{"formula": "triclinic Sb6Se2Te7", "sg": "P1, #1", "case": "Bi substitutional on Sb (BiSb) (site 6 of 6), sublattice concentration 1/12", "xc": "HSE06+D3(BJ)", "computed widest gap near the Fermi level [eV]": 0.203, "computed gap between filled and empty levels [eV]": 0.203}
{"formula": "Al3P2As", "sg": "Cmc21", "xc": "HSE06", "computed widest gap near the Fermi level [eV]": 2.581, "computed gap between filled and empty levels [eV]": 2.581}
{"formula": "rhombohedral Cd4ZnS4Te", "sg": "R3m, #160", "case": "Au substitutional on Cd (AuCd) (site 4 of 4), sublattice concentration 1/16", "xc": "HSE06", "computed widest gap near the Fermi level [eV]": 0.942, "computed gap between filled and empty levels [eV]": 0.000}
{"formula": "Cr2Ag2SbS6", "sg": "C2/m", "case": "Nb substituting for Cr, 1 in 6", "xc": "HSE06", "computed widest gap near the Fermi level [eV]": 0.661, "computed gap between filled and empty levels [eV]": 0.661, "net spin moment of the cell [μB]": 14, "largest spin moment on one atom [μB]": 2.926}
{"formula": "A-type Y2O3", "sg": "P-3m1, #164", "xc": "PBEsol", "computed widest gap near the Fermi level [eV]": 4.134, "computed gap between filled and empty levels [eV]": 4.134, "lab value": "Y2O3 (Ia-3): band gap 5.5 eV"}
{"formula": "Ruddlesden–Popper Sr3Ti2O7", "sg": "I4/mmm", "case": "Re substituting for Sr (9-fold site), 1 in 12", "xc": "PBEsol", "remark": "doubtful: the moment doesn't fit the electron count, so bands are partly filled on this k-mesh", "computed widest gap near the Fermi level [eV]": 1.716, "computed gap between filled and empty levels [eV]": 0.000, "lab value": "undoped Sr3Ti2O7 (I4/mmm): band gap 3.44 eV (powder, 295 K, diffuse reflectance)"}
{"formula": "In6AlSb7", "sg": "R3", "xc": "r2SCANh", "computed widest gap near the Fermi level [eV]": 0.781, "computed gap between filled and empty levels [eV]": 0.781}
{"formula": "trigonal Hg3Zn5S5Se3", "sg": "P3m1, #156", "xc": "HISS", "computed widest gap near the Fermi level [eV]": 1.146, "computed gap between filled and empty levels [eV]": 1.146}
{"formula": "triclinic ZnMnSiO5", "sg": "P-1, #2", "xc": "DD-r2SCANH", "remark": "not the ground state", "computed widest gap near the Fermi level [eV]": 3.207, "computed gap between filled and empty levels [eV]": 3.207, "largest spin moment on one atom [μB]": 2.748}
{"formula": "monoclinic LiFeW2O8", "sg": "C2/c, #15", "case": "Ni substitutional on Fe (NiFe), sublattice concentration 1/4", "xc": "r2SCAN+rVV10", "remark": "not the ground state", "computed widest gap near the Fermi level [eV]": 0.953, "computed gap between filled and empty levels [eV]": 0.572}
{"formula": "cubic MgTiF6", "sg": "Fm-3m, #225", "case": "Bi substitutional on Mg (BiMg), sublattice concentration 1/4", "xc": "v2-sregTM", "computed widest gap near the Fermi level [eV]": 3.804, "computed gap between filled and empty levels [eV]": 0.000}
{"formula": "rhombohedral Ti4Pt4GeSi3", "sg": "R3m, #160", "case": "neutral vacancy on the Ti sublattice (VTi) (site 4 of 4), supercell of 36 atoms", "xc": "HSE06", "computed widest gap near the Fermi level [eV]": 0.844, "computed gap between filled and empty levels [eV]": 0.000}
{"formula": "Cd4Hg2S5Se", "sg": "P3m1", "xc": "B3LYP", "computed widest gap near the Fermi level [eV]": 1.145, "computed gap between filled and empty levels [eV]": 1.145}
{"formula": "tetragonal CuAl2AsSe2", "sg": "I-4m2, #119", "xc": "GW (G₀W₀@r2SCAN)", "computed widest gap near the Fermi level [eV]": 1.353, "computed gap between filled and empty levels [eV]": 1.353}
{"formula": "β-InSe", "sg": "P63/mmc", "case": "neutral Se vacancy, 32-atom cell", "xc": "r2SCAN+D3(BJ)", "computed widest gap near the Fermi level [eV]": 0.564, "computed gap between filled and empty levels [eV]": 0.564, "lab value": "InSe (P63/mmc): band gap 1.34 eV (as the energy of the lowest free exciton, at 17 K, by optical absorption, on a single crystal)"}
{"formula": "monoclinic Zr2Se3Te", "sg": "C2/m, #12", "case": "neutral vacancy on the Te sublattice (VTe), supercell of 36 atoms", "xc": "HSE06+D3(BJ)", "computed widest gap near the Fermi level [eV]": 0.776, "computed gap between filled and empty levels [eV]": 0.000}
{"formula": "perovskite KVF3", "sg": "Pm-3m, #221", "case": "Ba substitutional on K (Ba_K), sublattice concentration 1/8", "xc": "r²SCAN", "remark": "not the ground state", "computed widest gap near the Fermi level [eV]": 1.351, "computed gap between filled and empty levels [eV]": 0.000}
{"formula": "orthorhombic SrAu2SiSe4", "sg": "I222, #23", "xc": "HSE06", "computed widest gap near the Fermi level [eV]": 1.844, "computed gap between filled and empty levels [eV]": 1.844}
{"formula": "orthorhombic Cs4AuBr3", "sg": "Cmmm, #65", "case": "neutral vacancy on the Br sublattice (VBr) (site 2 of 2), supercell of 32 atoms", "xc": "HSE06", "computed widest gap near the Fermi level [eV]": 3.050, "computed gap between filled and empty levels [eV]": 0.495, "net spin moment of the cell [μB]": 1, "largest spin moment on one atom [μB]": 0.021}
{"formula": "trigonal HfVBr6", "sg": "P-31m, #162", "case": "S substitutional on Br (S_Br), sublattice concentration 1/18", "xc": "r2SCAN0", "remark": "doubtful: the run may have ended in a false, metastable or unconverged electronic or spin state", "computed widest gap near the Fermi level [eV]": 2.426, "computed gap between filled and empty levels [eV]": 2.426, "net spin moment of the cell [μB]": 6, "largest spin moment on one atom [μB]": 2.622}
{"formula": "monoclinic Cd2ZnTe3", "sg": "Pm, #6", "case": "neutral vacancy on the Te sublattice (VTe) (site 4 of 6), supercell of 24 atoms", "xc": "GW (G₀W₀@r2SCAN)", "computed widest gap near the Fermi level [eV]": 1.401, "computed gap between filled and empty levels [eV]": 1.401}
{"formula": "monoclinic ZrSn3S4Se4", "sg": "C2/m, #12", "case": "Te substitutional on S (TeS) (next to 2 Sn and 1 Zr), sublattice concentration 1/8", "xc": "HSEsol", "computed widest gap near the Fermi level [eV]": 0.467, "computed gap between filled and empty levels [eV]": 0.467}
{"formula": "monoclinic Tl2ZrBr6", "sg": "C2/m, #12", "xc": "PBEsol", "computed widest gap near the Fermi level [eV]": 2.410, "computed gap between filled and empty levels [eV]": 2.410}
{"formula": "monoclinic Pb4Sn3S6Se", "sg": "Cm, #8", "case": "Cd substitutional on Pb (CdPb) (site 1 of 4), sublattice concentration 1/12", "xc": "rev-vdW-DF2", "computed widest gap near the Fermi level [eV]": 0.446, "computed gap between filled and empty levels [eV]": 0.446}
{"formula": "tetragonal Mg2CuGaSe4", "sg": "I-42m, #121", "case": "I substitutional on Se (ISe), sublattice concentration 1/20", "xc": "DD-r2SCANH", "computed widest gap near the Fermi level [eV]": 1.441, "computed gap between filled and empty levels [eV]": 0.698, "net spin moment of the cell [μB]": 1, "largest spin moment on one atom [μB]": 0.264}
{"formula": "scheelite-type SrMoO4", "case": "Ni substitutional on Mo (NiMo), sublattice concentration 1/4", "xc": "DD-r2SCANH", "computed widest gap near the Fermi level [eV]": 3.288, "computed gap between filled and empty levels [eV]": 3.288, "net spin moment of the cell [μB]": 4, "largest spin moment on one atom [μB]": 0.889}
{"formula": "hexagonal Zn3S2Se", "sg": "P6_3mc, #186", "xc": "r2SCANh", "computed widest gap near the Fermi level [eV]": 2.830, "computed gap between filled and empty levels [eV]": 2.830}
{"formula": "SnBr2", "sg": "P63/m", "case": "neutral Br interstitial, 36-atom cell", "xc": "DD-RSH-CAM", "computed widest gap near the Fermi level [eV]": 2.450, "net spin moment of the cell [μB]": 1, "largest spin moment on one atom [μB]": 0.252, "lab value": "undoped SnBr2 (Pnma): band gap 3.4 eV (powder, 300 K, diffuse reflectance)"}
{"formula": "tetragonal Al4PAs3", "sg": "P-4m2, #115", "case": "Cd substitutional on Al (CdAl) (next to 4 As), sublattice concentration 1/16", "xc": "PBEsol", "computed widest gap near the Fermi level [eV]": 1.006, "computed gap between filled and empty levels [eV]": 0.000}
{"formula": "Ge2Si5", "sg": "I-4m2", "xc": "HSE06", "computed widest gap near the Fermi level [eV]": 0.978, "computed gap between filled and empty levels [eV]": 0.978}
{"formula": "trigonal LaAgCdP2", "sg": "P3m1, #156", "xc": "DD-r2SCANH", "computed widest gap near the Fermi level [eV]": 1.329, "computed gap between filled and empty levels [eV]": 1.329}
{"formula": "rhombohedral Bi2Te3", "xc": "LAK", "computed widest gap near the Fermi level [eV]": 0.815, "computed gap between filled and empty levels [eV]": 0.815, "lab value": "band gap 0.15 eV (0 K)"}